DFT-r2SCAN run on Ac1 Ag1 Si1 (I4₁md) finished: net magnetic moment = 0.00 μB per atom
DFT-r2SCAN run on F6 K1 Li1 Si1 (P4₂/mmc) finished: formation energy = -3.36 eV per atom
r2SCAN+rVV10 run on CsCd (R-3m) finished: barrier to sliding = 0.08 meV/Å², barrier to sliding, at the harder gap if there are two = 0.08 meV/Å²
r2SCAN+rVV10 run on Ba1 Ga1 (Cmcm) (remark: the magnetic order is undecided) finished: net magnetic moment = 0.21 μB per atom
a hybrid's calculation of manganese's light (HSE06 ΔSCF on r2SCAN+U's structure, scaled to measurement) run on Li3 Nb1 O4 (P2/c) finished: energy of Mn⁴⁺'s ²E line = 1.75 eV
DFT-r2SCAN run on Cu1 Ir1 Sn1 Zr1 (F4̄3m) finished: volume = 16.9 Å³ per atom
DFT-PBEsol run on ⅔ CF3 + ⅓ Sb on Ge(111) finished: grafting energy = 0.277 eV per site
DFT-r2SCAN run on KVN2 (P4/nmm) finished: mean surface energy of the equilibrium shape = 0.38 J/m², share of the equilibrium shape on its main form of face = 74 %, flatness of the equilibrium shape = 5.02, elongation of the equilibrium shape = 1, sphericity of the equilibrium shape = 0.60, formation energy of a 5 nm particle = -0.838 eV per atom
DFT-PBEsol run on Ca1 Co2 O4 (P2₁/m) finished: net magnetic moment = 0.00 μB per atom
HSE with exact exchange tuned to Koopmans' condition for each design run on excess hole in strained MgO (ε = 0%, −1%) finished: self-trapping energy = 0.333 eV, hopping barrier = 0.0898 eV, energy left once the hole has gone = 0.000 eV
RPBE run on Ru₃Ge-covered Ru(0001) subjected to −2% strain at T = 100 °C finished: d-band centre = -1.57 eV, lowest exchange energy with the second layer = 1.62 eV, CO adsorption energy = -1.47 eV
DFT-r2SCAN run on F2 N2 Te2 Th3 (P3̄m1) finished: density = 8.24 g/cm³, energy above competing phases = 140 meV/atom, cohesive energy = 6.21 eV/atom
DFT-r2SCAN run on Cu1 Mg1 P1 (Pnma) finished: density = 4.48 g/cm³, energy above competing phases = -13 meV/atom, cohesive energy = 3.51 eV/atom
PBEsol run on SiC: 4H-SiC with 2 O and 1 H added, structure 51ed61 finished: energy from the start = -0.60 eV
DFT-r2SCAN run on Ge1 Hf2 Sb1 Th2 (I4mm) finished: density = 11.02 g/cm³, energy above competing phases = 86 meV/atom, cohesive energy = 5.81 eV/atom, states at Fermi level = 0.93 per eV per atom
RPBE run on As1 P1 Rh6 Si1(0001) surface (P3m1) finished: adsorption energy of N by RPBE = 1.58 eV, adsorption energy of O by RPBE = 1.46 eV, adsorption energy of N less that of O by RPBE = 0.12 eV
r2SCAN, with faces that PET-OMat relaxed and DFT didn't run on Ag2 O2 Rh1 (P3̄m1), face: (0 0 1) finished: formation energy of a 5 nm particle, from slabs that a learned potential alone relaxed = -0.478 eV per atom
RPBE run on GdNi4Au (F-43m), (111) surface finished: adsorption energy of N by RPBE = -0.30 eV
DFT-PBE run on C1 Lu2(0001) surface (R3̄m) finished: surface energy = 0.92 J/m²
DFT-r2SCAN run on Ca4 O6 Pd1 (R3̄c) finished: calculated band gap = 2.25 eV
DFT-PBE run on L12 TaIr3 (Pm-3m) finished: net magnetic moment = 0.00 μB per atom
r2SCAN+rVV10 run on Cl2 O1 Ti1 (C2/m) finished: density = 2.93 g/cm³, cohesive energy = 5.05 eV/atom [experiment: Cl2 O1 Ti1 (cubic): density = 2.44 g/cm³ (X-ray diffraction)]
DFT-r2SCAN run on In1 Mg1 Pt2 (Fm3̄m) finished: formation energy = -0.72 eV per atom
DFT-HSE06 run on Cl1 Cr1 In1 O4 (C2/m) finished: calculated band gap = 3.53 eV
r2SCAN+rVV10 run on NaRh2ZnSb (I4/mmm), (001) surface finished: surface energy = 0.36 J/m²
PET-MAD corrected by rev-vdW-DF2, by classical dynamics run on Ba1 H4 Sr1 (Pmc2₁), element: H, temperature: 600, vacancies: 2 (remark: the mean slope of a curved Arrhenius plot) finished: activation energy of H's diffusion with 2% of its sites empty, in dynamics under a potential corrected by DFT = 0.40 eV
DFT-r2SCAN run on ScMg2 (P4/nmm) (remark: the magnetic order is undecided) finished: net magnetic moment = 0.13 μB per atom
DFT-r2SCAN run on H6 Mg2 Os1 (P3̄m1) finished: net magnetic moment = 0.00 μB per atom
DFT-HSE06 run on O5 Sn2 W1 (C2/m) finished: calculated least direct gap = 3.54 eV
r2SCAN+rVV10 run on Be1 Br4 Ga2 (P2₁) finished: mean electron effective mass = 0.67 electron masses
r2SCAN+rVV10 run on Li1 O1 Rb1(001) surface (P4/nmm) finished: semilocal ionisation energy = 1.32 eV, semilocal electron affinity = -1.18 eV
r2SCAN+rVV10 run on Ge1 Pb1 S2(001) surface (P1) finished: surface energy = 0.25 J/m²